Calculated properties

Experiment gives LuTaO4 (P2/c) at ambient pressure a volume of 11.92 Å³/atom (diffraction).
Q: What does PET-OMAD-S (machine-learned potential) give for LuTaO$_{4}$ [P-4m2, No. 115] (at 10 GPa)?
A: The volume is 10.3 Å³/atom.

In experiments on unstrained GaBO3 (R-3c), the volume is 8.53 Å³/atom (100 K, diffraction).
Q: What does GGA-PBE give for calcite-type GaBO$_{3}$ (-3% biaxial strain in the (0001) plane)?
A: The volume is 8.6 Å³/atom.

Q: What does GGA-PBE give for Ba2Sr2MoRuO8 [Amm2] ((001) biaxial strain, ε = -2%)?
A: The volume is 14.5 Å³/atom.

Experiment gives SrMgF4 (P21) a volume of 13.20 Å³/atom (150 K, diffraction).
Q: What does PET-MAD-S 1.6 (machine-learned potential) give for SrMgF4 [P4/nmm]?
A: The volume is 13.0 Å³/atom.

Task: estimate the PET-MAD-S 1.6 (machine-learned potential) result for VTaC$_{2}$ [R-3m, No. 166] (-0.5% biaxial strain in the (0001) plane).
Answer: volume 10.0 Å³/atom

Task: estimate the MACE-MPA-0 (machine-learned potential) result for Mg2BeZnTe4 [R3m].
Answer: volume 30.3 Å³/atom

Q: What does GGA-PBE give for WMo$_{4}$As$_{3}$P$_{2}$ [Cm, No. 8] (+1% biaxial strain in the (010) plane)?
A: The volume is 15.8 Å³/atom.

Q: What does PET-OMAD-S (machine-learned potential) give for K2CdSiSe4 [I-4] (+1% uniaxial strain along [110])?
A: The volume is 29.2 Å³/atom.

Task: estimate the r2SCAN meta-GGA result for Pb$_{2}$CGe [P-4m2, No. 115].
Answer: volume 25.0 Å³/atom

Task: estimate the MACE-MPA-0 (machine-learned potential) result for Mg$_{2}$SnO$_{4}$ [P-3m1, No. 164].
Answer: volume 12.5 Å³/atom

Task: estimate the MACE-MPA-0 (machine-learned potential) result for TaNb$_{3}$O$_{8}$ [C2/m, No. 12] (-2% uniaxial strain along [100]).
Answer: volume 12.1 Å³/atom

Q: What does PBE+D3(BJ) give for ZrPt$_{2}$Se$_{6}$ [P-3m1, No. 164] (-1% uniaxial strain along [1-100])?
A: The volume is 21.3 Å³/atom.

In experiments on Li3As (P63/mmc), the volume is 16.27 Å³/atom (diffraction).
Task: estimate the SCAN result for Li$_{3}$As [P6$_{3}$/mmc, No. 194].
Answer: volume 16.0 Å³/atom

Task: estimate the MACE-MPA-0 (machine-learned potential) result for GeSb2Se2Te2 [R-3m] (at 1 GPa).
Answer: volume 26.7 Å³/atom

Q: What does GFN1-xTB (tight binding) give for Ti4C3N [R-3m] (-0.75% biaxial strain in the (0001) plane)?
A: The volume is 9.6 Å³/atom.

Task: estimate the r2SCAN meta-GGA result for GaAl$_{2}$ [P-3m1, No. 164] (-1.2% biaxial strain in the (0001) plane) (remark: doubtful: the k-mesh, or the interpolation on it, may be too coarse).
Answer: volume 15.9 Å³/atom

Q: What does GGA-PBE give for AlWMo [Imm2] (at 16 GPa)?
A: The volume is 14.7 Å³/atom.

Q: What does GGA-PBE give for RuNi$_{3}$Ge$_{3}$Si [Pm, No. 6] (+1.2% biaxial strain in the (001) plane)?
A: The volume is 13.9 Å³/atom.

Task: estimate the PET-OMAD-S (machine-learned potential) result for In$_{7}$AlN$_{8}$ [Pm, No. 6] (-1% biaxial strain in the (001) plane).
Answer: volume 14.6 Å³/atom

Experimentally, SiO2 (P3221) has a volume of 12.58 Å³/atom (298 K, diffraction).
Task: estimate the PET-OMat-S (machine-learned potential) result for alpha-quartz SiO$_{2}$ [P3$_{2}$21, No. 154].
Answer: volume 13.3 Å³/atom

Task: estimate the revPBE result for NaLiMg$_{2}$Pd$_{2}$H$_{6}$ [P-3m1, No. 164].
Answer: volume 12.3 Å³/atom

Q: What does rigid-ion Morse (force field) give for SnGeSi$_{2}$O$_{8}$ [P1, No. 1] (-1.2% biaxial strain in the (001) plane)?
A: The volume is 16.1 Å³/atom.

Q: What does rigid-ion Morse (force field) give for GeSiO$_{4}$ [Cc, No. 9] (-1% biaxial strain in the (100) plane)?
A: The volume is 14.8 Å³/atom.

Task: estimate the GGA-PBEsol result for SnGe$_{2}$Si$_{2}$ [Cm, No. 8] (-2% biaxial strain in the (100) plane).
Answer: volume 23.1 Å³/atom